Ge1 Se1 in Cmcm, (010) surface by r2SCAN+D4 → work function 4.76 eV [experiment: Ge1 Se1 (Pnma): work function = 5.27 eV (photoemission)]
Ta5Si3N in P63/mcm by the bands' velocities (r2SCAN, with PBEsol's spin-orbit correction) → plasma energy in r2SCAN, with any correction for spin-orbit coupling 3.51 eV
Al2 Cu1 Li1 Te4 in I4̄ by r2SCAN+rVV10 → volume 28.1 Å³ per atom
C5 Nb1 Zr4 in I4/mmm by r²SCAN → density 6.78 g/cm³, energy above competing phases 17 meV/atom, cohesive energy 7.66 eV/atom, states at Fermi level 0.21 per eV per atom